Simulation summary

orthorhombic lithium copper vanadate (LiCuVO4) (Imma) was studied in revPBE (remark: it relaxed far from the starting structure), where its formation enthalpy equals -1.7 eV/atom.
Within HSE06+D3, AgBiP2S6 (P-1) is found to have a formation enthalpy of -0.3 eV/atom.
Experiment gives Mg3(PO4)2 (P21/c) a formation enthalpy of -3780 kJ/mol (powder, 298 K, tabulated thermochemical value). Within PBE, farringtonite magnesium phosphate (P21/c) is found to have a formation enthalpy of -2.6 eV/atom.
Measurements on NaSb (P21/c) find a formation enthalpy of -66.2 kJ/mol, or -0.343 eV per atom (at 298 K). monoclinic NaSb (P21/c) was studied in HSE06, where its formation enthalpy equals -0.4 eV/atom.
Within r2SCAN+D4, defect chalcopyrite mercury gallium selenide is found to have a formation enthalpy of -0.6 eV/atom.
As measured, VPt3 (I4/mmm) has a formation enthalpy of -110 kJ/mol, or -0.284 eV/atom (direct synthesis calorimetry at 1473 K). Within SCAN, D022 VPt3 (I4/mmm) is found to have a formation enthalpy of -0.6 eV/atom.
In the lab, Ca3Fe2Si3O12 (Ia-3d) shows a formation enthalpy of -5771 kJ/mol (andradite, 298.15 K). Within revPBE+D3, andradite (Ca3Fe2Si3O12) is found to have a formation enthalpy of -2.6 eV/atom.
Within PBE+D3, double perovskite Cs2TlAgBr6 is found to have a formation enthalpy of -1.0 eV/atom.
tetragonal Rh2FeSn (I4/mmm) was studied in PBEsol, where its formation enthalpy equals -0.3 eV/atom.
As measured, KHF2 (I4/mcm) has a formation enthalpy of -928 kJ/mol (tetragonal). Within HSE06, alpha-potassium bifluoride (I4/mcm) is found to have a formation enthalpy of -2.4 eV/atom.
CoSb2O6 (P42/mnm) was studied in rev-vdW-DF2, where its formation enthalpy equals -1.3 eV/atom.
Experiment gives NiI2 (R-3m) a formation enthalpy of -86 kJ/mol (298 K). CdCl2-type NiI2 (R-3m) was studied in PBEsol, where its formation enthalpy equals -0.1 eV/atom.
As measured, Na2Se (Fm-3m) has a formation enthalpy of -343 kJ/mol (cubic, 298 K). Within PBEsol, antifluorite sodium selenide (Fm-3m) is found to have a formation enthalpy of -1.0 eV/atom.
When InSe (R3m) is measured, the formation enthalpy is -118 kJ/mol (at 298 K). γ-InSe (R3m) was studied in HSE06+D3, where its formation enthalpy equals -0.6 eV/atom.
Within r2SCAN, monoclinic K3Nb2AsSe11 (Cc) is found to have a formation enthalpy of -0.9 eV/atom.
hexagonal Pr3Ga3Ge2O10S3 (P-62c) was studied in r2SCAN+D4, where its formation enthalpy equals -2.4 eV/atom.
B19 MoPt was studied in RPBE, where its formation enthalpy equals -0.3 eV/atom.
Within r2SCAN+rVV10, orthorhombic lithium thioindate is found to have a formation enthalpy of -1.1 eV/atom.
Experiment gives V5Si3 (I4/mcm) a formation enthalpy of -395 kJ/mol. tetragonal pentavanadium trisilicide was studied in r2SCAN+D4, where its formation enthalpy equals -0.7 eV/atom.
InVO4 (Cmcm) was studied in revPBE, where its formation enthalpy equals -1.9 eV/atom.
Experiment gives KNbO3 (orthorhombic perovskite, Amm2) a formation enthalpy of -1336 kJ/mol (powder, 298 K, oxide melt solution calorimetry with thermochemical cycle). cubic potassium niobate (KNbO3) (Pm-3m) was studied in SCAN, where its formation enthalpy equals -2.8 eV/atom.
Measurements on Ba(IO3)2·H2O (C2/c) find a formation enthalpy of -1337 kJ/mol for Ba(IO3)2(H2O), or -1.155 eV/atom (monoclinic, 298 K). Within vdW-DF-cx, monoclinic Ba(IO3)2·H2O (C2/c) is found to have a formation enthalpy of -1.1 eV/atom.
YCo3B2 (P6/mmm) was studied in rVV10, where its formation enthalpy equals -0.5 eV/atom.
rhombohedral perovskite praseodymium aluminate was studied in optB88-vdW, where its formation enthalpy equals -3.6 eV/atom.